Simulation summary

## IrCu₂Ag [No. 129]
DFT-r2SCAN results
formation energy: 0.0 eV/atom

## Zr₃Be₄B₄ [No. 139]
DFT-r2SCAN results
density: 5.04 g/cm³
energy above competing phases: 182 meV/atom
cohesive energy: 5.71 eV/atom
states at Fermi level: 0.39 per eV per atom

## TaIrB [Pnma]
DFT-r2SCAN results
calculated band gap: 0.0 eV

## Mn₃AlB (221) [No. 221]
DFT-r2SCAN results
surface energy: 1.8 J/m2

## Sr₂Co₂ScN₃ [No. 10]
DFT-r2SCAN results
density: 4.87 g/cm³
energy above competing phases: 95 meV/atom
cohesive energy: 4.83 eV/atom
states at Fermi level: 0.04 per eV per atom

## HfIrBe₄ [No. 216]
DFT-r2SCAN results
volume: 11 Å³/atom

## Mn₅Si₃B [No. 193]
DFT-r2SCAN results
density: 5.99 g/cm³
energy above competing phases: 30 meV/atom
cohesive energy: 4.39 eV/atom
states at Fermi level: 0.33 per eV per atom

## In₃O₅ [No. 63]
DFT-r2SCAN results
volume: 13 Å³/atom

## Ti2TaC [P21/m]
DFT-r2SCAN results
density: 8.24 g/cm³
energy above competing phases: 84 meV/atom
cohesive energy: 6.72 eV/atom
states at Fermi level: 0.42 per eV per atom

## LaAl4Si3 [P-3]
DFT-PBEsol results
volume: 21 Å³/atom

## LaMnRhO₄ [No. 2]
r2SCAN+U results
volume: 13 Å³/atom

## CrGa (102) [No. 62]
DFT-r2SCAN results
surface energy: 1.1 J/m2

## SrMn₂As₂ [No. 139]
r2SCANh results
formation energy: -1.0 eV/atom

## VO [No. 59]
r2SCAN+U results
volume: 10 Å³/atom
observed: VO (Fm-3m): volume 8.57 Å³/atom (diffraction)

## FeMoO₄ [No. 13], start: r²SCAN
DFT (r2SCAN) results
band gap of the r2SCAN run from which G0W0 starts: 0.11 eV

## K3Ag3As2 [R-3m]
DFT-HSE06 results
calculated band gap: 1.6 eV

## MnCo₂B [No. 71]
DFT-r2SCAN results
volume: 10 Å³/atom

## BiGaO₃ [No. 6]
DFT-r2SCAN results
density: 8.33 g/cm³
cohesive energy: 4.40 eV/atom

## AlTi₂N₃ [No. 160]
DFT-r2SCAN results
density: 4.58 g/cm³
energy above competing phases: 165 meV/atom
cohesive energy: 6.23 eV/atom
states at Fermi level: 0.29 per eV per atom

## Fe₄Al₂GeSi [No. 1]
DFT-r2SCAN results
bulk modulus: 147 GPa

## TcAs4 [Cc]
DFT-HSE06 results
magnetic moment: 0.0 μB/atom

## GeRuSiO₆ [No. 4]
DFT-r2SCAN results
density: 4.60 g/cm³
energy above competing phases: 72 meV/atom
cohesive energy: 5.48 eV/atom
states at Fermi level: 0.07 per eV per atom

## Li₂S [No. 164]
DFT-r2SCAN results
calculated least direct gap: 4.55 eV

## MnRhO2(SeO3) [Pc]
r2SCAN+U+rVV10 results
remark: the magnetic order is undecided
magnetic moment: 0.2 μB/atom

## Zn₂RhIr₃S₈ [No. 215]
DFT-r2SCAN results
calculated band gap: 1.1 eV

## BaAu₂SnS₄ [No. 50]
DFT-r2SCAN results
shear modulus: 13 GPa
Young's modulus: 34 GPa

## lenaite (AgFeS₂)
DFT-r2SCAN results
calculated least direct gap: 1.13 eV

## In2WO6 [Pbcn], no spin
r2SCAN+rVV10 results
volume: 12 Å³/atom

## Li₂Ti₃VN₆ (101̄) [No. 12]
DFT-PBEsol results
work function: 3.8 eV

## HfTe [No. 129]
DFT-r2SCAN results
magnetic moment: 0.0 μB/atom

## tetragonal CrB
DFT-HSE06 results
calculated band gap: 0.0 eV
observed: CrB (orthorhombic, Bf type, Cmcm): band gap 0 eV (metallic, no gap)

## MgHf₂Ta₄N₈H₂ [No. 164]
DFT-r2SCAN results
volume: 10 Å³/atom